When InAl2N3 (Immm, no. 71) is calculated with SevenNet-0+D3(BJ) (machine-learned potential), the mean atomic volume is 9.8 Å³/atom.
We ran r2SCAN+rVV10 on ferrous selenide (Cmme, no. 67) (ε_[010] = +1.5%, uniaxial) and found that its magnetization M is 0.00 Bohr magnetons per atom.
We ran PET-MAD-S 1.6 (machine-learned potential) on BiPb11 (Pmm2, no. 25) (ε_[001] = +0.8%, uniaxial) and found that its mean atomic volume is 31.5 Å³/atom.
We ran GFN1-xTB (tight binding) on rutile TiO2 (P42/mnm) (+2.4% uniaxial strain along [001], other dimensions held) and found that its strain energy per atom is 4.902 meV per atom and its uniaxial stress σ (positive in tension) is 6.782 GPa.
In the lab, RbSnI3 (Pnma) shows a volume of 41.84 Å³/atom (diffraction). When cubic rubidium tin iodide is calculated with PBE+SOC, the mean atomic volume is 49.7 Å³/atom.
When Ni3Co3FePd (P4mm, no. 99) is calculated with PET-OMat-S (machine-learned potential), the C44 is 108.1 GPa, the Poisson's ratio (Voigt–Reuss–Hill average) is 0.313, the longitudinal sound speed in the polycrystalline material is 5.566 km s⁻¹, the aggregate shear-wave velocity V_S is 2.903 km s⁻¹ and the θ_D^el is 427.9 K.
We ran GGA-PBE on hcp gold (remark: without LO-TO splitting) and found that its maximum zone-center phonon frequency (no LO-TO splitting) is 144 cm^-1.
When wurtzite zinc(II) sulfide ((0001)-plane biaxial strain: -2.4%) is calculated with WC, the strain energy per atom is 10.32 meV per atom and the average in-plane stress (σ_xx + σ_yy)/2 (tensile > 0) is -3.576 GPa.